First-principles data

When the (010) surface of Ga3AlAs2P2 (space group Cm) (9.8 Å film) is calculated with optB88-vdW, the VBM depth below vacuum is 5.4 eV.
When the (100) surface of CsCuO (space group Cmcm) (11.8 Å film) is calculated with PBEsol, the VBM depth below vacuum is 2.3 eV.
We ran LDA on BC8 germanium and found that its DOS near E_F (about ±0.4 eV) is 0.232 states/eV per atom.
We ran PBE on a thin film exposing the (001) face of Nb3Au2 (about 8 Å thick, with Cd for the outermost Au) and found that its DOS near E_F (about ±0.2 eV) is 0.917 states/eV per atom.
We ran r2SCAN on rock-salt lutetium monosulfide and found that its cell volume per atom is 19 Å^3/atom. Experiment gives LuS (Fm-3m) a volume of 18.82 Å³/atom (diffraction).
We ran PBE on the (11-20) rhombohedral Mg2PBr surface (space group R3m, No. 160) (8.5 Å film) and found that its VBM depth below vacuum is 5.2 eV.
We ran PBEsol on the (010) monoclinic CdBiS2Br surface (space group C2/m, No. 12) (8.0 Å film) and found that its electron affinity (EA) is 4.3 eV.
When Hf2VTiSi4 (space group Pm) is calculated with PBEsol, the DOS near E_F (about ±0.4 eV) is 0.480 states/eV per atom.
When F at the O position in tetragonal MnIn2O4 (space group I4_1/amd, No. 141) (1 in 16) is calculated with r2SCAN (remark: doubtful), the total spin magnetic moment of the cell is 0.031 μ_B and the maximum site-projected spin moment is 4.101 μ_B.
We ran PBE on ZnCo2S4 (space group Fd-3m) and found that its heat of formation is -0.5 eV atom⁻¹.
When a neutral Cu interstitial in MgTe (space group F-43m) (32-atom cell) is calculated with WC, the maximum site-projected spin moment is 0.164 μ_B.
We ran SevenNet-l3i5 (machine-learned potential) on orthorhombic Sr2HfO4 (space group Pbam, No. 55) and found that its cell volume per atom is 15 Å^3/atom.
We ran PBEsol on a neutral W-on-Mo antisite in hexagonal WMo2TaN4 (space group P-6m2, No. 187) (32-atom cell) and found that its DOS near E_F (about ±0.4 eV) is 0.331 states/eV per atom.
When trigonal InGaNAs (space group P3m1, No. 156) is calculated with MACE-MPA-0 (machine-learned potential), the wavenumber of the lowest-lying optical phonon at the Brillouin zone centre (negative if imaginary) is 69.97 cm-1.
When Ge at the Al position in wurtzite aluminium nitride (under +2.4% of biaxial strain in the (0001) plane, 1 in 36) is calculated with r2SCAN, the maximum site-projected spin moment is 0.149 μ_B.
We ran PBEsol on trigonal ordered W0.5Mo0.5Al5 (space group P312, No. 149) and found that its C33 is 290.6 GPa, its C44 is 110.1 GPa and its Hill-averaged Poisson ratio is 0.190.
We ran PBEsol on orthorhombic HfZr2C3 (space group Immm, No. 71) and found that its average distance from Hf to its 6 nearest neighbors is 2.316 Å.
We ran r2SCAN on ScTaC2 (space group R-3m) and found that its DOS near E_F (about ±0.4 eV) is 0.139 states/eV per atom.
When the (100) surface of Ca3GaAl2Sb (space group Imm2) (6.5 Å film) is calculated with LDA (remark: doubtful: it includes the strain energy of another functional's geometry), the specific surface energy is 0.9 J/m².
When Br at the Se position (site 1 of 2) in trigonal Cd3S2Se (space group P3m1, No. 156) (1 in 6) is calculated with PET-MAD-S 1.6 (machine-learned potential), the ΔE_sub is 0.0 eV.
When a freestanding sheet of trigonal Mn2VSbTe5 (space group P3m1, No. 156) (1 layer) is calculated with PBE+D3(BJ), the heat of formation is -0.1 eV atom⁻¹.
We ran Stillinger-Weber (force field) on monoclinic CdHgZn2Se2S2 (space group Pm, No. 6) and found that its arithmetic mean of the Voigt and Reuss shear moduli is 30.87 GPa, its Hill-averaged Young's modulus is 80.63 GPa, its maximum zone-centre phonon frequency ω_max of the modelled cell is 419.0 cm-1 and its energy of mixing ΔE_mix (reference states: CdHgZn2S4 and CdHgZn2Se4, both in space group Pm) is 6.796 meV/atom.
We ran LDA on D019 MgCd3 (space group P63/mmc) and found that its DOS near E_F (about ±0.2 eV) is 0.282 states/eV per atom.
When the (010) orthorhombic TiWAsP surface (space group Imm2, No. 44) (9.9 Å film) is calculated with PBEsol, the DOS near E_F (about ±0.2 eV) is 0.507 states/eV per atom.